DFT-PBE run on ZnIn2Te4 in I-4, No. 82 finished: formation energy = -0.38 eV per atom
TPSS run on IrO2 in P42/mnm, W substituting for Ir, 1 in 8 (remark: doubtful: it includes the strain energy of another functional's geometry) finished: ΔE_sub = -3.45 eV
DFT-PBEsol run on quaternary Heusler VFeCoSi finished: magnetic moment = 0.48 Bohr magnetons per atom [expt.: VFeCoSi (alloy, Fm-3m): saturation moment per atom 0.525 μB (film, 10 K, saturation magnetisation)]
DFT-PBE run on antifluorite Li2O, neutral Vac(Li), supercell size: 48 atoms finished: average outward breathing displacement of the defect's nearest neighbours = 0.133 Å, greatest distance moved by any host atom = 0.195 Å
AM05 run on MgCd2HgSe4 in Cm, No. 8 finished: electron effective mass m* = 0.08 m_e
DFT-PBE run on Cs2AgGaCl6 in P-3m1, No. 164, (11-20) slab, slab thickness = 14.8 Å finished: IP = 5.62 eV
DFT-PBE run on TiGeSi in C2/c, (010) surface, 4.2 Å film finished: work function = 4.49 eV
DFT-PBEsol run on L12 Ni3Fe in Pm-3m, No. 221, (111) slab, slab thickness = 6.0 Å finished: largest local magnetic moment (spin contribution) = 2.908 μB
DFT-PBE run on SrZrO3 in Pnma, No. 62, (001) slab, slab thickness = 11.5 Å finished: IP = 5.44 eV
DFT-PBEsol run on In2AlN3 in Cmc2_1, No. 36 finished: lattice parameter a = 10.18 Å, unit-cell parameter b = 5.857 Å, unit-cell parameter c = 5.440 Å
DFT-PBEsol run on CdZn4S4Te in R3m, (010) surface, 4.0 Å film finished: IP = 6.01 eV
PBE+D3(BJ) run on beta-BiI in C2/m, No. 12, Se(I) (site 1 of 2), substitution level 1/12 finished: lattice parameter a = 14.29 Å, unit-cell parameter b = 4.336 Å, unit-cell parameter c = 10.55 Å, average distance from the impurity site to the 2 nearest atoms = 2.755 Å, atomic volume change ΔΩ/Ω0 = -2.454 %
DFT-PBE run on Ca2NCl in P-3m1, No. 164, S(N), substitution level 1/9 (remark: doubtful: the moment doesn't fit the electron count, so bands are partly filled on this k-mesh) finished: theoretical widest DOS gap near the Fermi level EF = 2.038 eV, theoretical HOMO-LUMO energy gap ΔEHL = 0.000 eV
PBE+D3(BJ) run on Zr2SnPtS8 in C2/m, No. 12 (remark: doubtful) finished: electron effective mass m* = 0.55 m_e
PBE+D3(BJ) run on SnPbO2 in P4mm, No. 99 finished: ρ = 7.946 g/cm³, average distance from each atom to its closest neighbor = 2.255 Å, average distance from Pb to its 4 nearest neighbors = 2.362 Å, average distance from Sn to its 4 nearest neighbors = 2.219 Å
MACE-MPA-0 (machine-learned potential) run on SiC3O8 in C2, No. 5 finished: bulk modulus B0 = 79 GPa